formula; space group; system; experiment; method; volume [Å³/atom]
fluorite-type SnO2; -; -; SnO2 (P42/mnm): volume 11.92 Å³/atom (diffraction); r2SCAN+D3(BJ)-ATM; 10.8
magnesium carbide Mg2C; Fm-3m; -; -; SevenNet-l3i5 (machine-learned potential); 13.0
manganese gallium boride MnGaB; C2/m; -; -; hybrid DFT (HSE06); 10.2
CaPbCu4O6; Pmm2; 1 + 1 superlattice; -; hybrid DFT (HSE06); 13.4
titanium rhodium silicide TiRh2Si; I4/mmm; -; -; DFT (PBEsol); 13.4
W2IrRh intermetallic; Pmma; superlattice with 2/2 periodicity; -; PET-OMat-S (machine-learned potential); 15.1
cesium scandium telluride CsScTe2; R-3m; -; -; r2SCAN+D3(BJ); 35.5
Sc3Sb2Te; P-3m1; -; -; PET-OMAD-S (machine-learned potential); 24.5
InSn intermetallic; P4/nmm; superlattice with 2/2 periodicity; -; r2SCAN-L; 27.5
ordered ZnS0.25Se0.75; I-42m; -; -; PET-OMAD-S+D3(BJ) (machine-learned potential); 20.9
3R-NbSe2; R3m; -; volume 21.62 Å³/atom (diffraction); DFT-LDA; 20.9
ZnHg2SSe2; Cmc21; -; -; MACE-MPA-0 (machine-learned potential); 26.9
MgCdC3; P2/c; 2 + 2 superlattice; -; DFT (PBEsol); 11.9
ZrPdGa intermetallic; P63/mmc; -; -; LAK; 17.9
RhAuCd2In2 intermetallic; P4/mmm; superlattice with 4/4 periodicity; -; hybrid DFT (HSE06); 22.4
SrPtSnSiGe; P4mm; superlattice with 2/2 periodicity; -; HSEsol; 21.0
barium silver iridium sulfide Ba2AgIrS4; C2/m; superlattice with 1/1 periodicity; -; DFT (PBEsol); 24.6
cesium barium antimonide CsBaSb; P63/mmc; -; -; DFT (r2SCAN); 42.5
ZrTiSi2O8; I-4m2; 1 + 1 superlattice; -; DFT (PBEsol); 10.3
FePtNiCu intermetallic; I-4m2; -; -; SevenNet-l3i5 (machine-learned potential); 12.6
GeZrO3; R3m; -; -; DFT (PBEsol); 14.2
MgIrRuCoC; Pmm2; superlattice with 4/4 periodicity; -; DFT (PBEsol); 12.2
Co2Cu3Pd3 intermetallic; Pmmm; superlattice with 1/1 periodicity; -; MACE-MPA-0 (machine-learned potential); 13.2
kotulskite (PdTe); -; -; volume 21.17 Å³/atom (diffraction); DFT (PBEsol); 21.0